Simulation summary

At the r2SCAN+rVV10 level, C14H10O4N2 in P-1 shows a mean atomic volume of 9.2 Å3/atom. Experiment gives it a volume of 9.91 Å³/atom (293 K, diffraction).
According to r2SCAN+rVV10, YLaSr2S4 in P2/m has a lightness (L*) of 38, a CIELAB a* of 10, a b* (CIELAB color) of 13 and a chroma C* of 16.
At the r2SCAN+rVV10 level, C3H4CdIN3S in P21/c shows a bulk modulus divided by modulus of rigidity of 2.15, a longitudinal sound velocity vL of 2.57 km/s, a S-wave velocity VS of 1.38 km/s, a mean acoustic wave velocity of 1.54 km/s, a Debye temperature TD of 185 K and a minimum lattice contribution to the thermal conductivity of 0.48 W/(m K).
According to r²SCAN, Co8HfMg3 in P3m1 has a log-log slope of magnetic moment versus volume of 0.80 and a bulk modulus of 138 GPa.